PBEsol run on Bi2La3Se in Immm, lattice fixed to that of La3Bi2Te finished: average DOS within approximately ±0.2 eV of the Fermi level = 0.408 states/eV per atom
PBEsol run on ScB3N4 in P-4m2 finished: mean atomic volume = 7.5 Å³ per atom
r2SCAN run on RuTiSc in P-62m finished: crystal density = 6.043 g/cc, average nearest-neighbor distance = 2.600 Å, lattice parameter a = 6.518 Å, lattice constant c = 4.345 Å, Ru-site bond distance averaged over the first neighbor shell = 2.633 Å
r2SCAN run on AlSiP in P3m1, -4.5% (0001) biaxial strain finished: mean atomic volume = 19.1 Å³ per atom
MACE-MPA-0 (machine-learned potential) run on TiTaN in P4/nmm (remark: without LO-TO splitting) finished: highest Γ-point phonon frequency = 474 1/cm
r2SCAN run on CsNaLa2O4 in P-6m2 finished: mean atomic volume = 18.8 Å³ per atom
HSE06 run on InAg2 in Pmmn finished: average DOS within approximately ±0.2 eV of the Fermi level = 0.247 states/eV per atom
WC run on GaPdAl in P-6m2 finished: formation energy per atom = -0.36 eV/atom
optPBE-vdW run on NbVAu2 in P4/mmm, +1.5% biaxial strain in the (110) plane, other dimensions held finished: theoretical electronic band gap = 0.00 eV
PBEsol run on AlN in F-43m, -0.75% uniaxial strain along [111] finished: mean atomic volume = 10.4 Å³ per atom; vs measured: unstrained AlN (P63mc): volume 10.43 Å³/atom (diffraction)
HSE06 run on InSnAg4 in P4/mmm (remark: without LO-TO splitting) finished: highest Γ-point phonon frequency = 139 1/cm
PBEsol run on CuScOS in R-3m finished: θ_D^el = 485.2 K
r2SCAN+SOC run on Al3PAsSb in P3m1 finished: mean atomic volume = 24.1 Å³ per atom
HSE06 run on SnGe3S2Se2 in R3m, -1.5% biaxial strain in the (0001) plane (remark: doubtful: it relaxed to a cell whose proportions differ from the given one's by over 8%) finished: strain energy E_s = 1.911 meV atom⁻¹, ⟨σ_∥⟩ (tension positive) = -0.637 GPa
rVV10 run on PtHfSSe3 in P3m1 finished: C33 = 36.75 GPa, C44 = 12.48 GPa, Voigt-Reuss-Hill Poisson ratio ν_VRH = 0.251
PBEsol run on CuRuTi4 in P4/mmm finished: bulk resistivity × MFP, basal plane = 9.954 10⁻¹⁶ Ω m², out-of-plane (c-axis) ρλ product = 30.09 10⁻¹⁶ Ω m², Voigt-Reuss-Hill Poisson ratio ν_VRH = 0.291, polycrystalline longitudinal sound velocity = 6.181 km/s, polycrystalline shear wave velocity = 3.358 km/s, θ_D^el = 453.4 K
PBEsol run on LuZrSbO6 in P312 finished: mean atomic volume = 12.9 Å³ per atom
WC run on GaCoNi2 in F-43m (remark: doubtful: it includes the strain energy of another functional's geometry) finished: formation energy per atom = -0.16 eV/atom
PBEsol run on InNaS2 in I-42d finished: mean atomic volume = 26.2 Å³ per atom; vs measured: InNaS2 (R-3m): volume 20.76 Å³/atom (diffraction)
HSE12 run on TaTiMn in Imma (remark: doubtful: it relaxed to a cell whose proportions differ from the given one's by over 8%) finished: mean atomic volume = 14.9 Å³ per atom
PBEsol run on AgCs3Te in P6_3/m, -1% strain applied along the [0001] axis (remark: doubtful) finished: average DOS within approximately ±0.2 eV of the Fermi level = 0.362 states/eV per atom
LDA run on Sn2TiSe6 in C2/m finished: softest optical mode frequency at q = 0 (negative if unstable) = -53.39 1/cm
PBEsol run on Pd5Mg in Cmmm, P = 4.5 GPa finished: average DOS within approximately ±0.2 eV of the Fermi level = 1.005 states/eV per atom
PET-OMat-S (machine-learned potential) run on PbCuAsO4 in P-1, -0.75% (001) biaxial strain finished: mean atomic volume = 16.7 Å³ per atom
rMS-RPBEl run on RuW3 in Pm-3n finished: mean atomic volume = 15.4 Å³ per atom
HSE06 run on Al2C in P6_3/mmc finished: theoretical electronic band gap = 0.40 eV
LDA run on Zr2HfS3Te3 in Cm finished: average DOS within approximately ±0.2 eV of the Fermi level = 0.189 states/eV per atom
PET-OMat-S+D3(BJ) (machine-learned potential) run on Zn2SnBe2S5 in Imm2 finished: mean atomic volume = 18.5 Å³ per atom
PBEsol run on Co4Pt2Ni2Al3Si in Fmm2 finished: mean interatomic distance between aluminum and its 8 nearest neighbouring atoms = 2.390 Å
CAM-B3LYP run on MgCd3SeTe3 in R3m finished: theoretical electronic band gap = 4.02 eV
PBEsol run on Al2VHf in I4/mmm finished: mean atomic volume = 16.1 Å³ per atom
HSE06 run on Cd2SrS3 in Immm finished: formation energy per atom = -1.18 eV/atom